Calculated properties

- Ti5Zn (No. 123): WC electronic density of states near the Fermi level (within about 0.2 eV) 1.463 states/eV per atom
- Ge2Si3C2 (No. 160), under 4 GPa: r2SCAN meta-GGA ΔV/V_0 -3.169 %
- chalcopyrite CuAlTe2, under biaxial strain of +3% in the (100) plane: r2SCAN0 V/N 27.9 Å³/atom
- B19 MoRh (No. 51), +1.5% shear deformation between [100] and [001]: PET-MAD-S 1.6 (machine-learned potential) (remark: without LO-TO splitting) maximum zone-center phonon frequency (no LO-TO splitting) 219 cm-1
- LiHg2TlSeS3 (No. 8): HSE06 hybrid DFT theoretical band gap 1.19 eV
- Pb4SnSe5 (C2/m): GFN1-xTB (tight binding) V/N 25.2 Å³/atom
- TiZr2S3Se3 (No. 156): r2SCAN+D3(BJ) lowest optical-branch frequency at the BZ center (negative for an imaginary mode) 23.56 cm-1
- LiSc2TaO6 (No. 14): DFT (PBEsol) Debye temperature from elastic constants 491.3 K
- Sc2InAl2N5 (No. 166): HSE06 hybrid DFT theoretical band gap 1.98 eV
- LaFBr2 (No. 194), uniaxial ε_[11-20] = +1.5%, ε_⊥ = 0: r2SCAN+D3(BJ) E_strained − E_unstrained 1.708 meV atom⁻¹, σ (uniaxial, tension positive) 1.326 GPa
- PtAuAgIn (No. 131): r2SCAN meta-GGA V/N 17.4 Å³/atom
- Hf2Si (No. 140), +2.4% biaxial strain in (001), no Poisson relaxation: HSEsol theoretical band gap 0.00 eV
- Rb2ScInI2Br4 (No. 2): DFT (PBEsol) bulk elastic modulus 15 GPa
- HgZn3S2Se2 (No. 156): Stillinger-Weber (force field) second-order elastic constant C44 24.98 GPa, isotropic Poisson ratio (VRH) 0.333, aggregate compressional wave velocity V_P 4.433 km/s, transverse sound velocity v_t of the polycrystalline aggregate 2.217 km/s, Debye temperature from elastic constants 262.0 K
- ZrW2Si2 (No. 127): DFT (PBEsol) lowest optical-branch frequency at the BZ center (negative for an imaginary mode) 33.10 cm-1
- Zr2N2Te (No. 194), under 5 GPa: r2SCAN-L V/N 16.2 Å³/atom
- V4SnB2Se (P-6m2): PET-MAD-S 1.6 (machine-learned potential) modulus of rigidity (Hill average) 105.3 GPa, Young's modulus (Voigt–Reuss–Hill average) 254.2 GPa, second-order elastic constant C11 280.2 GPa, second-order elastic constant C12 74.25 GPa, second-order elastic constant C13 91.42 GPa, second-order elastic constant C33 226.9 GPa
- ZrPdSn (No. 186): MACE-MPA-0 (machine-learned potential) V/N 20.4 Å³/atom [measured: ZrPdSn (F-43m): volume = 21.05 Å³/atom (diffraction)]
- RbTlO (No. 160): r2SCAN meta-GGA (remark: without LO-TO splitting) maximum zone-center phonon frequency (no LO-TO splitting) 346 cm-1
- LaNiGa (No. 12): DFT (PBEsol) V/N 19.5 Å³/atom [measured: LaNiGa (P21/c): volume = 20.64 Å³/atom (diffraction)]
- KTe (No. 55), under biaxial strain of -1.6% in the (001) plane: SOGGA11 (remark: doubtful) mean high-frequency relative permittivity 7.848, long-wavelength refractive index n_∞ averaged over polarisation directions 2.801
- MoPt2 (No. 71), under biaxial strain of -1.6% in the (100) plane: r2SCAN meta-GGA V/N 14.8 Å³/atom [measured: unstrained MoPt2 (Immm): volume = 14.77 Å³/atom (diffraction)]
- ZnTe (No. 216): DFT-LDA theoretical direct gap E_g,dir 0.990 eV [measured: band gap = 2.2 eV (sphalerite)]
- ZrTa2CN2 (No. 107): HSE06 hybrid DFT (remark: doubtful: it includes the strain energy of another functional's geometry) formation energy from the elements -1.16 eV/atom